DFT results

K2MgC2O6 (space group R-3m)
functional: WC
calculated band-gap energy: 4.00 eV

MoP (space group P-6m2), at 8 GPa
functional: PET-OMAD-S (machine-learned potential)
bulk modulus B: 256 GPa
experiment: MoP (WC-type hexagonal, P-6m2): bulk modulus = 213 GPa (powder, 300 K, high-pressure synchrotron XRD)

hexagonal close-packed zinc, under 10 GPa pressure
functional: DFT (LDA)
volume per atom: 12.0 Å^3/atom
experiment: Zn (P63/mmc) at ambient pressure: volume = 15.21 Å³/atom (diffraction)

hexagonal C2 Mo1 Si1 (space group P6₃mc, #186)
functional: DFT-PBEsol
volume per atom: 11.5 Å^3/atom

WRu2Pt (space group Fm-3m)
functional: PET-MAD-S 1.6 (machine-learned potential)
remark: doubtful: the cell is unstable against strain in DFT
elastic stiffness constant C11: 226.9 GPa
elastic stiffness constant C12: 327.7 GPa
elastic stiffness constant C44: 143.9 GPa

rhombohedral sodium azide
functional: DFT-PBEsol
lowest q = 0 optical phonon frequency ν_opt (minus sign if imaginary): 126.8 1/cm
average high-frequency dielectric constant: 2.346
n_avg (long-wavelength limit, mean over directions): 1.532
extraordinary minus ordinary refractive index: 0.430
experiment: electronic permittivity = 2.2, refractive index = 1.38 (in the basal plane), size of the birefringence = 0.36 (at 589 nm)

half-Heusler TiPdSn (space group F-43m)
functional: DFT (LDA)
volume per atom: 18.6 Å^3/atom

tetragonal K₂PdBr₄ (potassium tetrabromopalladate) (space group P4/mmm, #123)
functional: SCAN
me*: 0.79 mₑ